Computed values

According to r²SCAN, clinopyroxene GeMgO$_{3}$ in C2/c has a theoretical smallest direct gap of 3.418 eV. Experiment gives GeMgO3 (Pbca) an optical gap of 5.68 eV (polycrystal, 295 K, diffuse reflectance). According to PET-OMat-S (machine-learned potential), tetragonal ordered Si$_{0.5}$Ge$_{0.5}$ in I$\bar{4}$m2 has a lowest optical phonon at the zone centre (negative if imaginary) of 125.0 cm⁻¹. According to r²SCAN, cubic BaO$_{6}$PbS in F$\bar{4}$3m has a theoretical band gap of 0.00 eV. According to rev-vdW-DF2, orthorhombic FGe$_{2}$N in Aem2 has a theoretical smallest direct gap of 0.703 eV. According to PET-MAD-S 1.6 (machine-learned potential), GaAlNP in R3m (remark: without LO-TO splitting) has a top optical phonon of 680 cm⁻¹. According to PET-OMat-S (machine-learned potential), hexagonal AgAuBa$_{2}$Bi$_{2}$ in P$\bar{6}$m2 (uniaxial [0001] strain of -1%) has a lowest optical phonon at the zone centre (negative if imaginary) of 17.70 cm⁻¹. At the r²SCAN level, tetragonal IrRe$_{3}$ in I4/mmm (+2% (001) biaxial strain, out-of-plane dimension fixed) shows a mean distance to the nearest neighbour of 2.768 Å, a shortest distance from Ir to its first shell of neighbours of 2.768 Å and a longest distance from Ir to its first shell of neighbours of 2.795 Å. According to PBE, W2TeO9 in Cmmm (-3.6% uniaxial strain along [100], other dimensions held) has a uniaxial stress, positive in tension of -14.31 GPa.